How well do first-principles methods describe C6H10MnN8O (P-1)?

Volume. Measurements give 10.19 Å³/atom (100 K, diffraction). Calculations give 9.63 Å³/atom with r²SCAN+rVV10.